{"formula": "tetragonal Al₄AsSb₃", "sg": "P4̄m2, no. 115", "case": "under uniaxial strain of -1% in the [100] direction", "xc": "r2SCAN", "lowest zone-center optical phonon frequency (negative if imaginary) [cm⁻¹]": 62.85, "mean κ_lat (T = 300 K) [W m⁻¹ K⁻¹]": 40.48, "phonon thermal conductivity κph in the plane normal to c at room temperature [W m⁻¹ K⁻¹]": 43.56, "c-axis component of the lattice thermal conductivity tensor at room temperature [W m⁻¹ K⁻¹]": 34.34, "average κL at room temperature (isotopically pure) [W m⁻¹ K⁻¹]": 41.73}
{"formula": "NiCu2Zn3", "sg": "P4/mmm", "xc": "r2SCAN", "E_form [eV per atom]": -0.15}
{"formula": "BaHfN2O8", "sg": "C2/m", "xc": "DD-r2SCANH", "theoretical direct gap Eg,dir [eV]": 6.925}
{"formula": "orthorhombic SrGa₄", "sg": "Fmmm, no. 69", "xc": "optB86b-vdW", "remark": "doubtful", "N(E) within ~0.4 eV of EF [states/eV per atom]": 0.229}
{"formula": "Li2O", "sg": "Fm-3m", "case": "+0.8% biaxial strain in the (110) plane", "xc": "r2SCAN-L", "E_strain [meV per atom]": 0.576}
{"formula": "tetragonal FePtAgNi₅", "sg": "P4/mmm, no. 123", "xc": "PBEsol", "E_form [eV per atom]": 0.06}
{"formula": "stannite Ag₂CdGeSe₄", "sg": "I4̄2m, no. 121", "xc": "HSE06", "theoretical direct gap Eg,dir [eV]": 0.864}
{"formula": "tetragonal Nb₂Hf₂GeSi", "sg": "P4mm, no. 99", "xc": "LDA", "N(E) within ~0.2 eV of EF [states/eV per atom]": 0.646}
{"formula": "orthorhombic Cr₂Fe", "sg": "Cmcm, no. 63", "xc": "r2SCAN", "remark": "doubtful", "magnetic moment per atom [μ_B/atom]": 0.76}
{"formula": "tetragonal YPt₂Cu", "sg": "P4/mmm, no. 123", "xc": "N12", "lowest zone-center optical phonon frequency (negative if imaginary) [cm⁻¹]": 101.9}
{"formula": "monoclinic CdAlSiN₃", "sg": "P2₁, no. 4", "case": "biaxially strained by +3% in the (100) plane", "xc": "HSE06", "mean atomic volume [Å3/atom]": 11.8}
{"formula": "rhombohedral PdAuO₂", "sg": "R3̄m, no. 166", "xc": "r2SCAN", "E_form [eV per atom]": 0.10}
{"formula": "cubic Nb₂CrRu", "sg": "Fm3̄m, no. 225", "xc": "PET-OMAD-S (machine-learned potential)", "polycrystalline longitudinal sound velocity [km s⁻¹]": 5.869, "transverse sound velocity vt of the polycrystalline aggregate [km s⁻¹]": 2.904, "Debye characteristic temperature from elastic data [K]": 393.9}
{"formula": "tetragonal Ca₃Ag₂Ge", "sg": "P4/mmm, no. 123", "xc": "MACE-MPA-0 (machine-learned potential)", "arithmetic mean of the Voigt and Reuss shear moduli [GPa]": 18.73, "Young's modulus (Voigt–Reuss–Hill average) [GPa]": 47.87, "single-crystal elastic constant C11 [GPa]": 53.12, "single-crystal elastic constant C12 [GPa]": 26.54, "single-crystal elastic constant C13 [GPa]": 27.82, "single-crystal elastic constant C33 [GPa]": 52.77}
{"formula": "tetragonal TiRh₂Al₃", "sg": "P4/mmm, no. 123", "case": "biaxially strained by +0.75% in the (001) plane", "xc": "PET-OMat-S (machine-learned potential)", "mean atomic volume [Å3/atom]": 14.6}
{"formula": "rhombohedral CdTl₄P₄S", "sg": "R3m, no. 160", "case": "P = 1.5 GPa", "xc": "PBEsol", "remark": "without LO-TO splitting", "top zone-centre optical mode [cm⁻¹]": 315}
{"formula": "D022 TaPt₃", "sg": "I4/mmm, no. 139", "xc": "r2SCAN+rVV10", "mean atomic volume [Å3/atom]": 15.4, "experiment": "TaPt3 (Pmmn): volume = 15.39 Å³/atom (diffraction)"}
{"formula": "orthorhombic LaPdGa₂Si", "sg": "Imm2, no. 44", "xc": "HSE06", "mean atomic volume [Å3/atom]": 19.0}
{"formula": "trigonal MgHgTe₂", "sg": "P3m1, no. 156", "case": "P = 4 GPa", "xc": "HSE06", "theoretical direct gap Eg,dir [eV]": 1.262}
{"formula": "tetragonal BaIrNiAs₂", "sg": "I4̄m2, no. 119", "xc": "r2SCAN", "N(E) within ~0.2 eV of EF [states/eV per atom]": 0.863}
{"formula": "tetragonal CaPdGa₆", "sg": "P4/mmm, no. 123", "case": "cell parameters taken from CaPdAl₆", "xc": "MACE-MPA-0 (machine-learned potential)", "remark": "without LO-TO splitting", "top zone-centre optical mode [cm⁻¹]": 216}
{"formula": "orthorhombic KHO", "sg": "Cmc2₁, no. 36", "xc": "r2SCAN+rVV10", "mean atomic volume [Å3/atom]": 13.2, "experiment": "KHO (P21/c): volume = 14.04 Å³/atom (diffraction)"}
{"formula": "trigonal Mo₃S₅Se", "sg": "P3m1, no. 156", "xc": "GFN1-xTB (tight binding)", "remark": "doubtful: it relaxed to a cell whose proportions differ from the given one's by over 8%", "reciprocal of the direction-averaged inverse hole effective mass [m_0]": 1.036, "arithmetic mean of the Voigt and Reuss shear moduli [GPa]": 26.25, "Young's modulus (Voigt–Reuss–Hill average) [GPa]": 67.26, "single-crystal elastic constant C11 [GPa]": 146.9, "single-crystal elastic constant C12 [GPa]": 40.96}
{"formula": "tetragonal YTi₂N₃", "sg": "I4/mmm, no. 139", "case": "P = 1.5 GPa", "xc": "r2SCAN", "N(E) within ~0.2 eV of EF [states/eV per atom]": 0.400}
{"formula": "BaCa2Br6", "sg": "P-31m", "xc": "HSE06+BSE", "refractive index n at 589 nm with electron-hole interaction": 1.918}
{"formula": "trigonal CdZn₃SSe₃", "sg": "P3m1, no. 156", "xc": "PBEsol", "E_form [eV per atom]": -0.65}
{"formula": "rhombohedral BaZrO₃", "sg": "R3̄, no. 148", "xc": "r2SCAN", "a-axis length [angstrom]": 5.767, "c lattice constant [angstrom]": 17.06, "calculated density [g/cc]": 5.606, "mean NN distance [angstrom]": 2.179, "experiment": "BaZrO3 (cubic, Pm-3m): density = 6.26 g/cm³ (theoretical (X-ray) density)"}
{"formula": "orthorhombic BaAu₂GeTe₄", "sg": "I222, no. 23", "xc": "PET-MAD-S 1.6 (machine-learned potential)", "remark": "doubtful: it relaxed to a cell whose proportions differ from the given one's by over 8%", "arithmetic mean of the Voigt and Reuss shear moduli [GPa]": 9.85, "Young's modulus (Voigt–Reuss–Hill average) [GPa]": 26.54, "νH": 0.348, "polycrystalline longitudinal sound velocity [km s⁻¹]": 2.450, "transverse sound velocity vt of the polycrystalline aggregate [km s⁻¹]": 1.184, "Debye characteristic temperature from elastic data [K]": 123.6}
{"formula": "theta-Al2Cu", "sg": "I4/mcm", "xc": "OFR2", "N(E) within ~0.4 eV of EF [states/eV per atom]": 0.320}
{"formula": "tetragonal TiTa₂Nb₃", "sg": "P4/mmm, no. 123", "case": "under uniaxial strain of -3% in the [110] direction", "xc": "CHGNet 0.3.0 (machine-learned potential)", "remark": "without LO-TO splitting", "top zone-centre optical mode [cm⁻¹]": 148}
{"formula": "cubic FeCo₂Pb", "sg": "Fm3̄m, no. 225", "xc": "LDA", "mean atomic volume [Å3/atom]": 13.1}
{"formula": "orthorhombic K₄SiGeSb₄", "sg": "I222, no. 23", "case": "cell parameters taken from K₄SiGeAs₄", "xc": "ωB97X", "theoretical direct gap Eg,dir [eV]": 4.831}